crystal  symmetry  system  functional  remark  atomic volume [A^3/atom]  experimental value
tetragonal NiCo2Ti  I-4m2  -  SevenNet-l3i5 (machine-learned potential)  -  12  -
tetragonal Nb3Te2  I4/mmm  -  rev-vdW-DF2  -  22  -
MoO3  Cmcm  +1% uniaxial strain along [010]  BEEF-vdW  doubtful: it relaxed to a cell whose proportions differ from the given one's by over 8%  14  unstrained MoO3 (Pnma): volume = 12.69 Å³/atom (diffraction)
WAu5  P-62m  -1.2% biaxial strain in the (0001) plane  EAM (force field)  -  17  -
monoclinic V2SnS6  C2/m  non-spin-polarized  rev-vdW-DF2  -  19  -
triclinic PtLaO4  P-1  -  DFT (PBEsol)  -  14  -
Ca4ZnTe4S  Immm  -  r2SCAN meta-GGA  -  29  -
tetragonal CoTa4Ti5  P4/mmm  -  r2SCAN meta-GGA  doubtful: it relaxed to a cell whose proportions differ from the given one's by over 8%  17  -
tetragonal MgCs2GeS4  I-42m  -  r2SCAN meta-GGA  -  29  -
trigonal SnSeO  P31  (0001) biaxial strain, ε = +1%  DFT (PBEsol)  -  25  -
hexagonal Au5Sr  P6/mmm  -  SCAN+rVV10  -  21  volume = 21.10 Å³/atom (diffraction)
monoclinic HfSc5N5  C2/m  -  r2SCAN meta-GGA  -  13  -
monoclinic In2AuAg7Sb  Cm  -  r2SCAN meta-GGA  -  19  -
cubic NbRb2I6  Fm-3m  -  BEEF-vdW  -  45  -
Sr3Ta2TiO9  P-3m1  -0.8% uniaxial strain along [11-20]  HSE06 hybrid DFT  -  13  -
LiBrF6  R-3m  -  DFT (PBEsol)  -  15  -
cubic Zn7Ni  Fm-3m  -  r2SCAN meta-GGA  -  13  -
tetragonal Tl2Cr5Ti  P-4m2  -  PET-OMat-S (machine-learned potential)  -  15  -
tetragonal RhZnTi4  P4/nmm  -1.5% uniaxial deformation along [110]  r2SCAN meta-GGA  -  16  -
hexagonal AuTa4C2As  P-6m2  (0001) biaxial strain, ε = +1.6%  TM  -  15  -
monoclinic Cd4Zn2La3  C2/m  -  DFT (PBEsol)  -  24  -
tetragonal Ga2IrFeLa  I-4m2  -  r2SCAN meta-GGA  -  19  -
Pt5Ni4  C2/m  -  r2SCAN meta-GGA  doubtful  13  -
orthorhombic CuKS  Cmcm  -  PET-MAD-S 1.6 (machine-learned potential)  -  22  -
fcc Ar  Fm-3m  -  HSE06+D3  doubtful: two programs disagree under rVV10  43  -
tetragonal MgBaTe2  P4/mmm  -  vdW-DF-C09  -  36  -
Al5P2AsSb2  R3m  R3m order with 14% unlike pairs  DFT (PBEsol)  -  24  -
NiAuIn4  P4/mmm  -  DFT (PBEsol)  -  21  -
Sr2CuMnO3Se  P4/nmm  -  DFT (PBEsol)  -  15  -
orthorhombic Os4Sr2GeP3  Amm2  under an applied pressure of 3 GPa  DFT (PBEsol)  -  17  -
monoclinic Fe7Pd3  C2/m  ferromagnetic  DFT (PBEsol)  -  13  -
monoclinic IrLa4SeS2  P2/m  -1.2% uniaxial deformation along [001]  DFT (PBEsol)  -  26  -